Calculated properties

At the HSE level, barium scandium rhenium oxide (Ba4ScRe2O12) (space group R-3m, no. 166) shows a calculated band-gap energy of 0.1 eV.

According to HSE, cesium thulium copper selenide (CsTm2Cu3Se5) (space group Cmcm, no. 63) (remark: 4f levels left out) has a calculated band-gap energy of 2.1 eV.

According to HSE, barium neodymium oxide (BaNd2O4) (space group Pnma, no. 62) (remark: 4f levels left out) has a calculated band-gap energy of 4.5 eV.

According to HSE, mercury vanadium bromide (HgVBr2) (space group P2/c, no. 13) has a calculated band-gap energy of 2.6 eV.

At the r2SCAN+rVV10 level, K2PdPo2 (space group Immm, no. 71) shows a calculated band-gap energy of 0.1 eV.

At the HSE level, BaUCl6 (space group R-3) shows a calculated band-gap energy of 3.3 eV.

At the HSE level, C12H16CuN2O8 (space group P-1, no. 2) shows a calculated band-gap energy of 4.3 eV.

At the r²SCAN level, the Nb-Ni-Ru-Zn compound NbNiRuZn (space group F-43m, no. 216) shows a calculated band-gap energy of 0.0 eV.

At the r²SCAN level, MgPd5S (space group P4/mmm) shows a calculated band-gap energy of 0.0 eV.

At the HSE level, sodium thallium magnesium chloride (NaTlMg2Cl8) (space group P2/m, no. 10) shows a calculated band-gap energy of 2.9 eV.

At the HSE level, CsRb2CdCl5 (space group I4/mcm) shows a calculated band-gap energy of 4.8 eV.

When DyBi (Fm-3m) is measured, the band gap is 0 eV (metallic, no gap). At the HSE level, rocksalt DyBi (remark: 4f levels left out) shows a calculated band-gap energy of 0.0 eV.